Simulation summary

According to DFT-PBEsol, RuCo5 in Cmmm has a volumetric mass density of 10.21 g/cm^3, a mean nearest-neighbor separation of 2.450 angstrom, a unit-cell parameter a of 3.504 angstrom, a b lattice parameter of 10.48 angstrom, a c lattice constant of 3.503 angstrom and a mean Ru-site bond distance (CN = 12) of 2.488 angstrom.
According to DFT-PBEsol, the rubidium ruthenium oxide RbRuO3 in P2_1/c (remark: not the ground state) has a volumetric mass density of 3.724 g/cm^3, a mean nearest-neighbor separation of 1.997 angstrom, a unit-cell parameter a of 7.273 angstrom, a b lattice parameter of 5.484 angstrom, a c lattice constant of 11.76 angstrom and a conventional unit-cell parameter β of 116.8 deg.
According to DFT-r2SCAN, the cobalt iron arsenide CoFeAs in P4/nmm has a volumetric mass density of 8.347 g/cm^3, a mean nearest-neighbor separation of 2.336 angstrom, a unit-cell parameter a of 3.592 angstrom, a c lattice constant of 5.848 angstrom and a mean Fe-site bond distance (CN = 9) of 2.614 angstrom.
According to DFT-r2SCAN, the indium titanium telluride InTiTe2 in P4/mmm has a volumetric mass density of 6.279 g/cm^3, a mean nearest-neighbor separation of 3.010 angstrom, a unit-cell parameter a of 4.257 angstrom, a c lattice constant of 6.097 angstrom and a mean Ti-site bond distance (CN = 6) of 3.023 angstrom.
According to DFT-r2SCAN, TiTaCo3Ni in R3m (remark: doubtful) has a volumetric mass density of 10.21 g/cm^3, a mean nearest-neighbor separation of 2.485 angstrom, a unit-cell parameter a of 4.678 angstrom, a c lattice constant of 11.96 angstrom and a mean Ni-site bond distance (CN = 6) of 2.407 angstrom.
According to DFT-r2SCAN, Mn3Pb3Se5Te in P3m1 has a volumetric mass density of 7.122 g/cm^3, a mean nearest-neighbor separation of 2.877 angstrom, a unit-cell parameter a of 4.124 angstrom, a c lattice constant of 20.72 angstrom and a mean Mn-site bond distance (CN = 6) of 2.810 angstrom.
According to DFT-HSE06, Au2CdGeS3Se in Cm has a volumetric mass density of 6.476 g/cm^3, a mean nearest-neighbor separation of 2.324 angstrom, a unit-cell parameter a of 8.220 angstrom, a b lattice parameter of 7.952 angstrom, a c lattice constant of 7.126 angstrom and a conventional unit-cell parameter β of 123.9 deg.
According to DFT-r2SCAN, Al2Cr2C3 in C2/m has a volumetric mass density of 4.428 g/cm^3, a mean nearest-neighbor separation of 1.970 angstrom, a unit-cell parameter a of 9.914 angstrom, a b lattice parameter of 2.970 angstrom, a c lattice constant of 5.263 angstrom and a conventional unit-cell parameter β of 110.2 deg.
According to DFT-PBEsol, the silver gold selenide Ag3AuSe6 in P-1 has a volumetric mass density of 7.561 g/cm^3, a mean nearest-neighbor separation of 2.491 angstrom, a unit-cell parameter a of 3.982 angstrom, a b lattice parameter of 6.946 angstrom, a c lattice constant of 8.226 angstrom and an average first-shell bond length around the Se site of 2.558 angstrom.
At the DFT-r2SCAN level, B5PAs2Sb2 in I-4m2 shows a volumetric mass density of 5.316 g/cm^3, a mean nearest-neighbor separation of 2.102 angstrom, a unit-cell parameter a of 3.475 angstrom, a c lattice constant of 24.76 angstrom and a mean B-site bond distance (CN = 4) of 2.136 angstrom.
At the DFT-PBEsol level, intermetallic Fe3Ru5 in P2/m shows a volumetric mass density of 11.31 g/cm^3, a mean nearest-neighbor separation of 2.555 angstrom, a unit-cell parameter a of 5.171 angstrom, a b lattice parameter of 3.690 angstrom, a c lattice constant of 5.177 angstrom and a conventional unit-cell parameter β of 91.00 deg.
According to DFT-r2SCAN, the cadmium tin bromide CdSnBr6 in R-3 has a volumetric mass density of 4.908 g/cm^3, a mean nearest-neighbor separation of 2.660 angstrom, a unit-cell parameter a of 6.724 angstrom, a c lattice constant of 18.42 angstrom and a mean Sn-site bond distance (CN = 6) of 2.640 angstrom.
At the DFT-PBEsol level, Th3P4-type La3Te4 shows a volumetric mass density of 7.126 g/cm^3, a mean nearest-neighbor separation of 3.235 angstrom, a unit-cell parameter a of 9.525 angstrom and a mean La-site bond distance (CN = 8) of 3.298 angstrom. Experiment gives La3Te4 (I-43d) a = 9.621 Å (Th3P4 type).
According to DFT-r2SCAN, M'-YTaO4 has a volumetric mass density of 7.506 g/cm^3, a mean nearest-neighbor separation of 1.979 angstrom, a unit-cell parameter a of 5.121 angstrom, a b lattice parameter of 5.466 angstrom, a c lattice constant of 5.311 angstrom and a conventional unit-cell parameter β of 96.45 deg. Experiment gives it a = 5.109, c = 5.296 Å (powder, synchrotron X-ray diffraction, on the paper's own axes). Experiment gives YTaO4 (M' monoclinic, P2/c) a density of 7.55 g/cm³ (lightly doped phosphor).
At the DFT-PBEsol level, Ba4Sr6PdRh in Pmmm shows a volumetric mass density of 3.788 g/cm^3, a mean nearest-neighbor separation of 3.384 angstrom, a unit-cell parameter a of 4.406 angstrom, a b lattice parameter of 5.899 angstrom, a c lattice constant of 21.67 angstrom and a mean Rh-site bond distance (CN = 6) of 2.938 angstrom.
At the DFT-r2SCAN level, intermetallic Ta3FePt in Cmme shows a volumetric mass density of 16.13 g/cm^3, a mean nearest-neighbor separation of 2.651 angstrom, a unit-cell parameter a of 4.625 angstrom, a b lattice parameter of 15.40 angstrom, a c lattice constant of 9.179 angstrom and a mean Pt-site bond distance (CN = 9) of 2.770 angstrom.
According to DFT-r2SCAN, the hafnium vanadium nitride HfVN2 in Pmmn (remark: not the ground state; doubtful) has a volumetric mass density of 10.41 g/cm^3, a mean nearest-neighbor separation of 2.110 angstrom, a unit-cell parameter a of 3.089 angstrom, a b lattice parameter of 4.349 angstrom, a c lattice constant of 6.112 angstrom and a mean V-site bond distance (CN = 6) of 2.160 angstrom.
According to DFT-r2SCAN, SiTa in I-4m2 has a volumetric mass density of 10.40 g/cm^3, a mean nearest-neighbor separation of 2.525 angstrom, a unit-cell parameter a of 4.846 angstrom, a c lattice constant of 2.843 angstrom and a mean Ta-site bond distance (CN = 6) of 2.631 angstrom.
According to DFT-PBEsol, La4AlSbSe2 in P2/m has a volumetric mass density of 5.980 g/cm^3, a mean nearest-neighbor separation of 3.078 angstrom, a unit-cell parameter a of 7.632 angstrom, a b lattice parameter of 4.319 angstrom, a c lattice constant of 7.668 angstrom and a conventional unit-cell parameter β of 108.7 deg.
At the DFT-r2SCAN level, Nb3TaMo4 in P4/mmm shows a volumetric mass density of 10.50 g/cm^3, a mean nearest-neighbor separation of 2.787 angstrom, a unit-cell parameter a of 3.215 angstrom, a c lattice constant of 12.91 angstrom and a mean Ta-site bond distance (CN = 8) of 2.789 angstrom.
At the r2SCAN+D3(BJ) level, W2TiS2Se2Te2 in P3m1 shows a volumetric mass density of 7.563 g/cm^3, a mean nearest-neighbor separation of 2.580 angstrom, a unit-cell parameter a of 3.306 angstrom, a c lattice constant of 20.72 angstrom and a mean Ti-site bond distance (CN = 6) of 2.773 angstrom.
At the DFT-PBEsol level, CsCl-type InY shows a volumetric mass density of 6.686 g/cm^3, a mean nearest-neighbor separation of 3.203 angstrom, a unit-cell parameter a of 3.699 angstrom and a mean In-site bond distance (CN = 8) of 3.203 angstrom. In the lab, it shows a = 3.81 Å (diffraction).
At the DFT-r2SCAN level, KBe2BO3F2 in R32 (started as C2) shows a volumetric mass density of 2.448 g/cm^3, a mean nearest-neighbor separation of 1.591 angstrom, a unit-cell parameter a of 4.431 angstrom, a c lattice constant of 18.43 angstrom and a minimum nearest-neighbour distance for Be of 1.523 angstrom. In the lab, it shows a density of 2.4 g/cm³ (single crystal) and a = 4.427, c = 18.744 Å.
At the DFT-PBEsol level, intermetallic FeZn2 in Pnma shows a volumetric mass density of 8.237 g/cm^3, a mean nearest-neighbor separation of 2.517 angstrom, a unit-cell parameter a of 5.290 angstrom, a b lattice parameter of 3.549 angstrom, a c lattice constant of 8.014 angstrom and a mean Zn-site bond distance (CN = 12) of 2.616 angstrom.
At the DFT-PBEsol level, intermetallic NbRh in P4/mmm shows a volumetric mass density of 10.59 g/cm^3, a mean nearest-neighbor separation of 2.770 angstrom, a unit-cell parameter a of 2.833 angstrom, a c lattice constant of 3.827 angstrom and a mean Nb-site bond distance (CN = 12) of 2.791 angstrom. In the lab, NbRh (P4/mmm) shows a = 2.842, c = 3.809 Å (diffraction).
At the DFT-r2SCAN level, intermetallic NiTaMo4 in Cmmm shows a volumetric mass density of 11.23 g/cm^3, a mean nearest-neighbor separation of 2.674 angstrom, a unit-cell parameter a of 4.486 angstrom, a b lattice parameter of 9.310 angstrom, a c lattice constant of 4.413 angstrom and a mean Ni-site bond distance (CN = 8) of 2.737 angstrom.
At the DFT-r2SCAN level, intermetallic TaNb2MoCo8 in P3m1 shows a volumetric mass density of 10.08 g/cm^3, a mean nearest-neighbor separation of 2.488 angstrom, a unit-cell parameter a of 4.767 angstrom, a c lattice constant of 7.818 angstrom and a mean Mo-site bond distance (CN = 16) of 2.818 angstrom.
At the DFT-r2SCAN level, the indium gallium aluminum nitride InGaAlN3 in I2_12_12_1 shows a volumetric mass density of 5.698 g/cm^3, a mean nearest-neighbor separation of 1.957 angstrom, a unit-cell parameter a of 4.619 angstrom, a b lattice parameter of 4.645 angstrom and a c lattice constant of 27.55 angstrom.
According to DFT-r2SCAN, Cd6S5Te in R3 has a volumetric mass density of 4.951 g/cm^3, a mean nearest-neighbor separation of 2.570 angstrom, a unit-cell parameter a of 7.346 angstrom, a c lattice constant of 20.72 angstrom and a mean Cd-site bond distance (CN = 4) of 2.599 angstrom.
At the DFT-r2SCAN level, Pb5C2Ge3 in R3m shows a volumetric mass density of 7.988 g/cm^3, a mean nearest-neighbor separation of 2.485 angstrom, a unit-cell parameter a of 4.174 angstrom, a c lattice constant of 52.83 angstrom and an average first-shell bond length around the Pb site of 2.557 angstrom.
According to DFT-PBEsol, Zr3VSi4C8 in P1 has a volumetric mass density of 4.572 g/cm^3, a mean nearest-neighbor separation of 1.935 angstrom, a unit-cell parameter a of 5.913 angstrom, a b lattice parameter of 5.924 angstrom, a c lattice constant of 6.560 angstrom and a mean V-site bond distance (CN = 5) of 2.122 angstrom.
According to DFT-r2SCAN, SrO6Br2 in C2/c has a volumetric mass density of 3.860 g/cm^3, a mean nearest-neighbor separation of 1.774 angstrom, a unit-cell parameter a of 11.81 angstrom, a b lattice parameter of 7.884 angstrom, a c lattice constant of 8.105 angstrom and a conventional unit-cell parameter β of 128.5 deg.